Calculated properties

When the lanthanum palladium oxide La2PdO4 (space group I4/mmm, tetragonal) (on the lattice of La2CuO4) is calculated with r2SCAN meta-GGA (remark: doubtful), the DOS near E_F (about ±0.2 eV) is 0.227 states/eV per atom.
In the lab, unstrained ZnS (10-layer polytype, P63mc) shows a volume of 19.76 Å³/atom (diffraction). When the zinc sulfide ZnS (space group P3m1, trigonal) (-2.4% biaxial strain in the (0001) plane) is calculated with GGA-PBE, the volume per atom is 19.5 Å^3/atom.
We ran PET-OMAD-S (machine-learned potential) on the scandium yttrium indium nitride Sc4YInN6 (space group Pm, monoclinic) and found that its volume per atom is 11.9 Å^3/atom.
In experiments on Au (Fm-3m), the volume is 16.88 Å³/atom (293 K, diffraction). We ran optB88-vdW on Au (space group Im-3m, cubic) and found that its volume per atom is 18.1 Å^3/atom.
We ran SevenNet-0 (machine-learned potential) on GeSiO3 (space group Amm2, orthorhombic) and found that its volume per atom is 12.4 Å^3/atom.
When intermetallic Co2PdFe (space group P21/m, monoclinic) (-0.75% biaxial strain in the (001) plane) is calculated with GGA-PBEsol, the DOS near E_F (about ±0.2 eV) is 1.074 states/eV per atom, the electron spin polarization in an energy window around E_F is -70.30 %, the highest spin magnetic moment among all atomic sites is 2.579 Bohr magnetons, the strain energy per atom is 0.520 meV per atom and the average in-plane stress (σ_xx + σ_yy)/2 (tensile > 0) is -0.970 GPa.
We ran GGA-PBE on the magnesium nickel iron oxide MgNiFe4O8 (space group R3m, rhombohedral) (+2.25% shear strain between [11-20] and [0001]) and found that its electron spin polarization in an energy window around E_F is -12.37 %, its highest spin magnetic moment among all atomic sites is 3.858 Bohr magnetons and its shear component of the stress tensor is 1.058 GPa.
When the lanthanum cadmium titanium oxide La2CdTiO6 (space group Fm-3m, cubic) is calculated with GGA-PBEsol, the ΔH_f is -2.72 eV per atom.